HSE06 gives the lanthanum manganese aluminum oxide La2MnAlO6 (P4/mmm, tetragonal) (at 8 GPa) (remark: doubtful) a magnetic moment of 0.4 μB per atom.

PBEsol gives SrCo2Ge2 (I4/mmm) a density of 6.858 g/cm^3, a nearest-neighbor distance averaged over all atoms of 2.493 angstrom, a lattice constant a of 3.983 angstrom, a lattice parameter c of 10.71 angstrom and a mean bond length between the Co site and its 4 nearest neighbours of 2.321 angstrom. In experiments on it, a = 4.08, c = 10.65 Å.

SevenNet-0 (machine-learned potential) predicts that the niobium carbide Nb2C (Fd-3m, cubic) has a cell volume per atom of 14 A^3/atom.

PBE gives Ga6SbPSe4 (C2/m, monoclinic) (in the Ga6SbPTe4 lattice) a density of states within about 0.4 eV of the Fermi energy of 0.361 states/eV per atom.